First-principles data

According to PET-OMat-S (machine-learned potential), Cr2AlAs (space group P21) ((100) plane strained biaxially by +3%) has an E(ε) − E(0) of 16.55 meV atom⁻¹ and a mean in-plane normal stress in the tension-positive convention of 6.216 GPa. At the GFN1-xTB (tight binding) level, zinc-blende Si0.5Ge0.5 (+1.12% [110]/[001] shear strain) (remark: without LO-TO splitting) shows a highest Γ-point phonon frequency of 335 cm-1. Experimentally, Si0.5Ge0.5 (diamond-type random alloy, Fd-3m) has a highest zone-centre phonon of 490 cm⁻¹ (film, 300 K, Raman scattering).